First-principles data

| formula | symmetry | case | measured | method | remark | result |
|---|---|---|---|---|---|---|
| SrZrO3 | Pnma | +2% biaxial strain in the (001) plane, other dimensions held | - | DFT (r2SCAN) | - | energy relative to the unstrained structure 12.28 meV per atom; ⟨σ_∥⟩ (tension positive) 6.789 GPa |
| HfMnAu4 | P4/mmm, No. 123 | - | - | PBEsol+DMFT | - | long-time d-shell moment in the paramagnet (maximum over sites) 3.905 μ_B; instantaneous d-shell moment (maximum over sites) 3.990 μ_B |
| Ga2AlN2P | P3m1 | +2% biaxial strain in the (11-20) plane | - | PET-OMAD-S (machine-learned potential) | - | energy relative to the unstrained structure 8.503 meV per atom; ⟨σ_∥⟩ (tension positive) 4.918 GPa |
| BaFe2C2 | I4/mmm | - | - | MACE-MPA-0 (machine-learned potential) | - | formation energy per atom -0.06 eV per atom |
| NbV2Rh3 | P4/mmm, No. 123 | - | - | SCAN | - | density of electronic states g(E) within roughly 0.2 eV on either side of the Fermi level 0.986 states/eV per atom |
| Cd3ZnSe3Te | Cm | +0.75% uniaxial strain along [100] | - | Stillinger-Weber (force field) | - | volume per atom 27.9 Å^3/atom |
| LaRu2Ge2 | I4/mmm, No. 139 | keeping the LaCo2Ge2 lattice | - | DFT (r2SCAN) | - | calculated bandgap energy 0.00 eV |
| PtCu2Al | I-4m2 | - | - | hybrid DFT (HSE06) | without LO-TO splitting | maximum zone-center phonon frequency (no LO-TO splitting) 276 cm⁻¹ |
| CaBi | P6_3/mmc, No. 194 | (0001) in-plane biaxial strain of -1.6% | - | DFT (PBEsol) | - | density of electronic states g(E) within roughly 0.2 eV on either side of the Fermi level 0.344 states/eV per atom; mean Fermi velocity ⟨v_F⟩ 7.834 10⁵ m/s; ⟨σ_∥⟩ (tension positive) -1.391 GPa |
| ZnHg3Se4 | Amm2 | - | - | DFT (PBEsol) | - | volume per atom 28.6 Å^3/atom |
| Ga3AlSb3N | Pmm2, No. 25 | - | - | hybrid DFT (HSE06) | - | Debye temperature from elastic wave velocities 303.3 K |
| InB3N4 | Pm, No. 6 | - | - | DFT-LDA | - | volume per atom 8.5 Å^3/atom |
| Y2ScInN4 | Cmmm, No. 65 | ε_[010] = -2%, uniaxial | - | hybrid DFT (HSE06) | - | calculated minimum direct band gap 1.845 eV; energy relative to the unstrained structure 4.497 meV per atom; stress along the uniaxial loading direction (positive for tension) -5.419 GPa |
| brownmillerite-type Sr2In2O5 | - | ε_[001] = +1%, uniaxial | - | DFT (r2SCAN) | - | energy relative to the unstrained structure 0.644 meV per atom; stress along the uniaxial loading direction (positive for tension) 1.326 GPa |
| Ca2LaTaO6 | R-3, No. 148 | - | - | SevenNet-l3i5+D3(BJ) (machine-learned potential) | - | lowest zone-center optical phonon frequency (negative if imaginary) 107.3 cm⁻¹ |
| Ge2S3Te | Pm, No. 6 | - | - | HSE06+D3(BJ) | - | density of electronic states g(E) within roughly 0.2 eV on either side of the Fermi level 0.150 states/eV per atom |
| In4N3As | P3m1, No. 156 | - | - | hybrid DFT (HSE06) | doubtful: it includes the strain energy of another functional's geometry | formation energy per atom 0.14 eV per atom |
| YInSSe | R3m, No. 160 | - | - | DFT (r2SCAN) | - | formation energy per atom -1.56 eV per atom |
| WInO4 | P21/c | -1.2% uniaxial strain along [100] | - | DFT (r2SCAN) | - | calculated bandgap energy 0.00 eV |
| MgSn2GeO4 | I4mm, No. 107 | - | - | MVS | - | hole conductivity effective mass (directional harmonic mean) 1.134 m_e |
| Sr2MnSnO6 | I4/m, No. 87 | (001) in-plane biaxial strain of -2.4% | - | DFT (PBEsol) | - | lowest zone-center optical phonon frequency (negative if imaginary) 117.4 cm⁻¹ |
| CaPtBN | P4/nmm, No. 129 | - | - | DFT-LDA | - | volume per atom 13.0 Å^3/atom |
| Zn5S2Se2Te | R3m, No. 160 | - | - | DFT (PBEsol) | doubtful: the gap is so narrow that the bands may be inverted | electron effective mass 0.11 m_e |
| CsCoS2 | Immm, No. 71 | ε_[001] = -1.2%, uniaxial | - | hybrid DFT (HSE06) | - | largest single-site spin moment (m_max) 2.750 μ_B; energy relative to the unstrained structure 0.250 meV per atom; stress along the uniaxial loading direction (positive for tension) -0.225 GPa |
| PdCu4Sb | F-43m, No. 216 | - | - | DFT-LDA | - | density of electronic states g(E) within roughly 0.2 eV on either side of the Fermi level 0.401 states/eV per atom |
| NbTi2RuN4 | P3m1, No. 156 | keeping the NbMo2RuN4 lattice | - | DFT (PBEsol) | - | density of electronic states g(E) within roughly 0.2 eV on either side of the Fermi level 0.713 states/eV per atom |
| AlB2N2P | I-4m2 | +1.5% uniaxial strain along [110] | - | DFT (PBEsol) | - | energy relative to the unstrained structure 1.907 meV per atom; stress along the uniaxial loading direction (positive for tension) 4.532 GPa |
| quartz-type GeO2 | - | (0001) in-plane biaxial strain of +3% | unstrained GeO2 (P3221): volume 13.53 Å³/atom (diffraction) | DFT (r2SCAN) | - | volume per atom 14.2 Å^3/atom |
| ZrTiSi | I4/mmm, No. 139 | - | - | DFT-LDA | doubtful: it includes the strain energy of another functional's geometry | formation energy per atom -0.82 eV per atom |
| Sc2AlN3 | I4/mmm, No. 139 | - | - | PET-MAD-S 1.6+D3(BJ) (machine-learned potential) | - | lowest zone-center optical phonon frequency (negative if imaginary) 121.8 cm⁻¹ |
| wurtzite-derived Mg2SbN3 | Cmc21 | - | - | r2SCAN+D3(BJ) | - | average electronic part of the relative permittivity 4.957; directionally averaged long-wavelength refractive index 2.226 |
| Sc2CF2 | P-3m1, No. 164 | - | - | r2SCAN+D3(BJ) | - | lowest zone-center optical phonon frequency (negative if imaginary) 191.8 cm⁻¹ |